Calculated properties

rSCAN run on indium(II) telluride in C2/m, No. 12 finished: calculated band gap = 0.35 eV [expt.: InTe (tetragonal TlSe-type, I4/mcm): band gap 0.4 eV (77 K, scanning tunnelling spectroscopy)]
SevenNet-0+D3(BJ) (machine-learned potential) run on Sb4S3Te3 in C2/m, No. 12, +1.2% uniaxial deformation along [001] finished: ΔE vs. the undeformed cell = 0.375 meV/atom, uniaxial stress (tension positive) = 0.361 GPa